First-principles data

* Al3GaBAs5 in R3m: SevenNet-l3i5 (machine-learned potential) volume 22 Å³ per atom
* wurtzite GaN in P63mc: DFT-LDA volume 11 Å³ per atom [experimental value: volume = 11.52 Å³/atom (diffraction)]